First-principles data

According to r2SCAN, VWC [Pmn2₁] (ε_[100] = -0.8%, uniaxial) has a mean density of states in a window of roughly ±0.2 eV centred on EF of 0.511 states/eV per atom. At the LDA level, Cr2Te3 [R-3] shows a mean density of states in a window of roughly ±0.2 eV centred on EF of 0.333 states/eV per atom, a spin polarisation of the electronic states near the Fermi level of 81.55 % and a largest single-site spin moment (m_max) of 3.452 Bohr magnetons. Experimentally, Cr2Te3 (trigonal, Cr-deficient NiAs-type, P-31c) has an ordered moment of 2.6 μB (for Cr, neutron diffraction). According to vdW-DF-C09, PdNiCu2Sn4 [P-3m1] (on the lattice of PdNiAu2Sn4) has a mean density of states in a window of roughly ±0.2 eV centred on EF of 0.434 states/eV per atom. At the PBEsol level, TaTiN₂ [Imm2] shows a mean density of states in a window of roughly ±0.2 eV centred on EF of 0.676 states/eV per atom and an average vF of 2.445 10⁵ m/s. According to LDA, C15 ZrZn₂ (at p = 7.5 GPa) has a mean density of states in a window of roughly ±0.2 eV centred on EF of 1.179 states/eV per atom. At the PBE level, Ga₂NP [R3m] shows a mean density of states in a window of roughly ±0.2 eV centred on EF of 0.071 states/eV per atom. At the LDA level, Cr₃NiBi₄ [P3̄m1] shows a mean density of states in a window of roughly ±0.2 eV centred on EF of 0.561 states/eV per atom, a spin polarisation of the electronic states near the Fermi level of 49.20 % and a largest single-site spin moment (m_max) of 3.045 Bohr magnetons. According to LDA, Pd₃Bi₂AlI₂ [I4̄m2] has a mean density of states in a window of roughly ±0.2 eV centred on EF of 0.397 states/eV per atom. According to LDA, full-Heusler MnNi₂Ge (at p = 10 GPa) has a mean density of states in a window of roughly ±0.2 eV centred on EF of 0.665 states/eV per atom, an average vF of 3.849 10⁵ m/s, a spin polarisation of the electronic states near the Fermi level of -26.05 % and a largest single-site spin moment (m_max) of 2.978 Bohr magnetons. At the r2SCAN level, BaPd₂Bi₂ [P4/mmm] shows a mean density of states in a window of roughly ±0.2 eV centred on EF of 0.440 states/eV per atom. According to r2SCAN, an atomically thin sheet of MoReSe₄ (+2.25% uniaxial strain along the shortest lattice vector) has a mean density of states in a window of roughly ±0.2 eV centred on EF of 0.543 states/eV per atom. According to PBE, SnC5Si2 [P3m1] has a mean density of states in a window of roughly ±0.2 eV centred on EF of 0.117 states/eV per atom.